Computed values

rev-vdW-DF2 predicts that OsRuB4 in Pmm2 has a density of states N(E) averaged over approximately E_F ± 0.2 eV of 0.215 states/eV per atom.
PBEsol+D3 gives trigonal Hg3 Se1 Te2 in P3m1 an E_form of -0.11 eV per atom.
DFT (PBE) gives rhombohedral Al1 Ga2 In1 O6 in R3 (biaxially strained by +0.5% in the (0001) plane) a perpendicular strain ε_⊥ along the (0001) normal of -0.347 %.
DFT (PBE) predicts that orthorhombic Ba2 O6 Ti1 Zr1 in Amm2 (biaxially strained by -1% in the (100) plane) has an E_strain of 1.933 meV/atom and an average in-plane stress (tensile positive) of -2.226 GPa.
DFT (PBE) predicts that LiIn in Fd-3m has a mass per unit volume of 4.980 g/cm^3, a mean NN distance of 2.976 Å, a unit-cell parameter a of 6.874 Å and an average of the 8 shortest interatomic distances from the In site of 2.976 Å. In the lab, it shows a density of 5.158 g/cm³ (single crystal, 293 K) and a = 6.792 Å (NaTl type, 300 K).
PET-OMAD-S (machine-learned potential) predicts that hexagonal Pb1 Se2 Ta1 in P-6m2 has an E_form of -0.69 eV per atom.
DFT (PBE) predicts that orthorhombic As1 Li1 O5 V1 in Pnma (+1.5% strain applied along the [100] axis) has a distance from lithium to the furthest atom in its first coordination sphere of 2.244 Å and an average lateral strain of -0.359 %.
DFT (PBEsol) predicts that orthorhombic Hf1 O8 Ti2 V1 in Cmmm (-1.6% strain applied along the [100] axis) has a magnetization M of 0.08 Bohr magnetons per atom.
HSE06@PBE gives LiC in Immm (-1% biaxial strain in the (001) plane) a calculated band gap of 4.57 eV.
DFT (r2SCAN) gives face-centered cubic tantalum metal (remark: doubtful: the cell is unstable against strain in DFT) a single-crystal elastic constant C11 of 129.8 GPa, a single-crystal elastic constant C12 of 233.3 GPa and a single-crystal elastic constant C44 of 82.70 GPa.
DFT (PBEsol) gives CuCrS2 in R3m (+1% biaxial strain in the (0001) plane) a calculated band gap of 0.18 eV. As measured, CuCrS2 (R3m) has a band gap of 0.83 eV (nanostructure, UV-vis-NIR absorption).
DFT (PBEsol) predicts that TaSi in Cmmm has an atomic volume of 15.4 A^3/atom.
DFT (PBE) gives α-germanium monotelluride an atomic volume of 28.7 A^3/atom. When GeTe (Fm-3m) is measured, the volume is 27.27 Å³/atom (diffraction).
SevenNet-0 (machine-learned potential) predicts that tetragonal indium(II) sulfide in I4/mcm (+1.5% [001] uniaxial strain, lateral dimensions fixed) has an E_strain of 1.198 meV/atom and a σ_uniaxial (tensile > 0) of 0.982 GPa.
DFT (r2SCAN) gives orthorhombic As1 Ca1 I1 Sr1 in Pmm2 a harmonic average of the effective mass of holes over crystal directions of 0.906 mₑ.
DFT (PBEsol) predicts that Al2Se3 in R3 (+0.75% biaxial strain in the (0001) plane) has an average electron effective mass of 0.17 mₑ.
DFT (PBEsol) predicts that trigonal ordered Al0.5Ga0.5As in P-3m1 (remark: doubtful: it includes the strain energy of another functional's geometry) has an E_form of 0.05 eV per atom.
DFT (PBEsol) gives ilmenite-type zinc tin trioxide an atomic volume of 11.5 A^3/atom.
DFT (PBE) predicts that rhombohedral Ba1 O2 Sn1 in R3m has a mass per unit volume of 5.472 g/cm^3, a unit-cell parameter a of 4.217 Å, a unit-cell parameter c of 17.02 Å and an average of the 4 shortest interatomic distances from the Sn site of 2.337 Å.
DFT (PBE) predicts that monoclinic Sb1 Si3 Zr2 in C2/m has an average of the 8 shortest interatomic distances from the Sb site of 2.926 Å.
optB86b-vdW predicts that cubic Ni1 Sb3 in Im-3 (biaxially strained by -1.5% in the (110) plane) has a calculated band gap of 0.00 eV.
DFT (PBEsol) gives orthorhombic Cd2 Hg3 Se1 Te4 in Imm2 an E_form of -0.24 eV per atom.
rVV10 gives SrPbPI in Pmm2 an atomic volume of 44.1 A^3/atom.
DFT (PBEsol) predicts that orthorhombic Al1 Ga1 P1 Sb1 in Pmm2 has a transverse elastic wave velocity in the polycrystal of 2.956 km s⁻¹ and a θ_D from elastic constants of 337.9 K.